B3LYP run on PbSr₂O₄ (space group Cmce), on the lattice of Sr2SnO4 finished: theoretical electronic band gap = 3.27 eV [measured: unstrained PbSr2O4 (orthorhombic Pbam): band gap 1.75 eV (powder, 300 K, UV-Vis diffuse reflectance)]